Calculated properties

Formula	Symmetry	System	Method	Remark	Result	measured
SiGe	Cm	neutral Ge-on-Si antisite (next to 3 Ge and 1 Si), 36-atom cell, Ge-rich	GGA-PBEsol	-	energy of formation 0.02 eV	-
(110)-oriented rock-salt lead sulphide surface	-	film thickness 12.5 Å	PW91	-	electron affinity 3.50 eV	PbS (Fm-3m): electron affinity 4.6 eV (300 K)
NiAl (nickel monoaluminide)	C2/m, No. 12	(100) face, film thickness 16.0 Å	GGA-PBEsol	-	surface energy per unit area 2.13 J/m2	-
ZrPt2Se3Te3	-	two-dimensional (2D) nanosheet	r2SCAN meta-GGA	doubtful: the average over energy may be far from the value at the Fermi level itself, and can even change the other way	electronic DOS in a window of about ±0.4 eV centered on the Fermi energy 0.169 states/eV per atom	-
BaC2N2S2	C2/c, No. 15	point defect V_N (q = 0), 28-site supercell, all Δμ = 0 relative to the elemental phases	DFT-LDA	doubtful: it includes the strain energy of another functional's geometry	energy of formation 3.99 eV	-
Hf2GeSi3N8	Pm, No. 6	-	GGA-PBEsol	-	electron effective mass m* 0.51 m_0	-
Al2B3N5	Cm, No. 8	point defect Sn_Al (site 1 of 2), 1 in every 6 substituted	SCAN	doubtful: it includes the strain energy of another functional's geometry	ΔE_sub 7.69 eV	-
ordered Zr0.5Ti0.5O2	Pmc2_1, No. 26	point defect N_O (next to 2 Zr), 1 in every 16 substituted	LDA+U	-	calculated width of the largest electronic gap close to EF 2.253 eV; calculated E_gap (HOMO-LUMO) 0.174 eV	undoped Zr0.5Ti0.5O2 (alloy, Pbcn): band gap 3.65 eV (diffuse reflectance at room temperature)